First-principles data

Compound  Symmetry  System  Method  Result  lab value
Hf3O3N2  Cmcm  start: r²SCAN  GW (G₀W₀@r²SCAN)  theoretical energy gap 4.99 eV  -
TaVO4  P2/c  -  r²SCAN+rVV10  shear modulus μ 90 GPa; Young's modulus of elasticity 237 GPa  -
Sn12Ta5Se22  P1  (001) surface  r²SCAN+rVV10  surface energy σ 0.23 J m-2  -
Ta5Re2Pd  P4/mmm  -  DFT (r2SCAN)  K0 250 GPa  -
Cr2B9P13  Amm2  -  DFT (r2SCAN)  maximum local magnetic moment 1.88 μB; magnetization 0.00 T; energy change from FM to the most stable non-FM ordering -79 meV per magnetic atom  -
monoclinic GdO₅SiY  P2₁/c, monoclinic  -  r²SCAN+U ΔSCF, scaled to measurement  E_abs(Ce³⁺, lowest 4f→5d) 3.47 eV; photon energy of Ce(III) 5d-4f luminescence 2.76 eV  -
KMnW2O8  P-1  -  r²SCAN+U  density ρ 6.29 g/cm^3; E_hull (compound itself excluded from the hull) 25 meV per atom  -
trigonal thorium disulfide (ThS₂)  P3̄m1, trigonal  -  r²SCAN+D4  formation energy from the elements -2.15 eV atom⁻¹  ThS2 (Pnma): formation enthalpy = -626.3 kJ/mol (298 K)
tetragonal Hg₂LaPd₅  I4/mmm, tetragonal  (112) face  DFT (r2SCAN)  surface energy σ 1.04 J m-2  -
monoclinic Ga₂KNaO₁₂Ti₄  P2₁/m, monoclinic  -  r²SCAN+rVV10  formation energy from the elements -2.86 eV atom⁻¹  -
monoclinic copper germanium sulfide  Cc, monoclinic  -  hybrid DFT (HSE06)  theoretical direct band gap 1.20 eV  band gap = 1.59 eV (exciton photoluminescence)
NaSc6RuI12  R3  (10-11) surface  r²SCAN+rVV10  bond length of adsorbed CO 1.125 Å  -
orthorhombic As₅STh₃  Pmmn, orthorhombic  -  DFT (r2SCAN)  K0 96 GPa  -
rhombohedral yttrium sulfide (Y₂S₃)  R3̄c, rhombohedral  -  DFT (r2SCAN)  shear modulus μ 29 GPa; Young's modulus of elasticity 76 GPa  -
Ta4Rh9Pt7  Pmm2  (001) surface  DFT (r2SCAN)  surface energy σ 2.01 J m-2  -
hexagonal C₂N₂NaW₃  P6₃/mmc, hexagonal  -  DFT (r2SCAN)  cell volume per atom 10.7 A^3/atom  -
tetragonal PtW₂  P4/nmm, tetragonal  -  DFT (LDA)  density ρ 20.45 g/cm^3; E_hull (compound itself excluded from the hull) 150 meV per atom; total density of states (TDOS) at EF 0.68 per eV per atom  -
trigonal BaCd₃S₄  P3₁21, trigonal  -  r²SCAN+rVV10  theoretical energy gap 1.90 eV  -
orthorhombic Ru₃S₅Se  P2₁2₁2₁, orthorhombic  -  DFT (r2SCAN)  density ρ 6.51 g/cm^3; E_hull (compound itself excluded from the hull) 19 meV per atom; cohesion energy 4.66 eV atom⁻¹  -
cubic BPt₁₂Sc₄  Im3̄m, cubic  -  DFT (r2SCAN)  net spin moment 0.00 μB per atom  -
rhombohedral tantalum monosulfide (TaS)  R3̄m, rhombohedral  -  r²SCAN+rVV10  exfoliation energy per unit area 26.1 meV/Å²; exfoliation energy without dispersion correction 4.8 meV/Å²  -
tetragonal Pd₂Se₄U  I4₁/a, tetragonal  -  DFT (r2SCAN)  K0 82 GPa  -
monoclinic C₄Nb₅Ti  C2/m, monoclinic  -  DFT (r2SCAN)  K0 235 GPa  -
InTe  P63/mmc  -  DFT (r2SCAN)  shear modulus μ 10 GPa; Young's modulus of elasticity 24 GPa  -
triclinic (C₆H₈ON₅)(NO₃)  P1̄, triclinic  -  hybrid DFT (HSE06)  theoretical energy gap 4.24 eV  -
triclinic Ca₄N₄Ti  P1̄, triclinic  -  HSEsol  theoretical energy gap 2.51 eV  -
monoclinic Cu₂GdO₄  C2/c, monoclinic  -  r²SCAN+U  density ρ 7.41 g/cm^3; E_hull (compound itself excluded from the hull) -42 meV per atom  -
tetragonal OPaTe  P4/nmm, tetragonal  -  DFT (r2SCAN)  density ρ 8.90 g/cm^3; cohesion energy 6.33 eV atom⁻¹; total density of states (TDOS) at EF 0.355 per eV per atom  -
tetragonal As₈In₂Mg₃Sn₃  P4̄2m, tetragonal  -  r²SCAN+rVV10  formation energy from the elements -0.34 eV atom⁻¹  -
hexagonal HScSe  P6̄m2, hexagonal  -  DFT (PBEsol)  formation energy from the elements -1.35 eV atom⁻¹  -
tetragonal OsSi₂W₅  P4mm, tetragonal  -  DFT (LDA)  net spin moment 0.00 μB per atom  -
cubic BiK₂O₆Pa  Fm3̄m, cubic  neutral oxygen vacancy defect, O-rich conditions  DFT (r2SCAN)  formation energy 2.21 eV  -